DFT results

NaSbZn (F-43m) | GGA-PBEsol (remark: without LO-TO splitting) | top optical phonon: 207 cm-1
As2Fr2Ga2O (C2/m) | BEEF-vdW (remark: without LO-TO splitting) | top optical phonon: 552 cm-1
BaMgOPo (P63mc), biaxially strained by +3% in the (0001) plane, cell otherwise fixed | GGA-PBEsol (remark: without LO-TO splitting) | top optical phonon: 605 cm-1
MoZn6Zr (P4/mmm) | MACE-MPA-0 (machine-learned potential) (remark: without LO-TO splitting) | top optical phonon: 195 cm-1
BiMoN3 (Cmcm), in the unit cell of YMoN3 | GGA-PBEsol (remark: without LO-TO splitting) | top optical phonon: 885 cm-1
Pd2Si (I4/mmm) | r²SCAN (remark: without LO-TO splitting) | top optical phonon: 310 cm-1
Ir5Ta3 (Amm2) | PET-MAD-S 1.6 (machine-learned potential) (remark: without LO-TO splitting) | top optical phonon: 208 cm-1
Ga5IrTa3 (P-62m) | GGA-PBEsol (remark: without LO-TO splitting) | top optical phonon: 263 cm-1
BaGa2Ni2 (I4/mmm) | SevenNet-0 (machine-learned potential) (remark: without LO-TO splitting) | top optical phonon: 160 cm-1
MgSb2Zn2 (P-3m1) | GGA-PBEsol (remark: without LO-TO splitting) | top optical phonon: 194 cm-1
AgAlTe4Zn2 (I-42m), at a pressure of 1.5 GPa | PET-MAD-S 1.6+D3(BJ) (machine-learned potential) (remark: without LO-TO splitting) | top optical phonon: 325 cm-1
Cu2In2Sn (P-3m1) | PET-MAD-S 1.6 (machine-learned potential) (remark: without LO-TO splitting) | top optical phonon: 144 cm-1
C2NNbZr2 (I4/mmm) | GGA-PBEsol (remark: without LO-TO splitting) | top optical phonon: 582 cm-1
GePTe3 (R-3), -1.5% biaxial strain in the (0001) plane | DFT-LDA (remark: without LO-TO splitting) | top optical phonon: 296 cm-1
GeO4Sn (Cmmm) | SevenNet-0 (machine-learned potential) (remark: without LO-TO splitting) | top optical phonon: 757 cm-1
Al2GaN4Sc (Cmmm), [100] axis strained uniaxially by -0.75% | PET-OMAD-S (machine-learned potential) (remark: without LO-TO splitting) | top optical phonon: 742 cm-1
Ag5Sn (C2) | r²SCAN (remark: without LO-TO splitting) | top optical phonon: 157 cm-1
CaO | GGA-PBEsol (remark: without LO-TO splitting) | top optical phonon: 273 cm-1; vs measured: highest zone-centre phonon = 311 cm⁻¹
AsFTe (P3m1) | DFT-LDA (remark: without LO-TO splitting) | top optical phonon: 259 cm-1
AsAuBa (P-6m2) | HSE (remark: without LO-TO splitting) | top optical phonon: 145 cm-1
LaO2Y (R-3m) | GGA-PBEsol (remark: without LO-TO splitting) | top optical phonon: 565 cm-1
cubic CTi, [110] axis strained uniaxially by +1.5% | r²SCAN (remark: without LO-TO splitting) | top optical phonon: 517 cm-1
Hf3O8Zr (P-4m2), (100) plane strained biaxially by -1.5% | r²SCAN (remark: without LO-TO splitting) | top optical phonon: 681 cm-1
AuCl2Li (I-42d), in the unit cell of LiAgCl2 | GGA-PBEsol (remark: without LO-TO splitting) | top optical phonon: 343 cm-1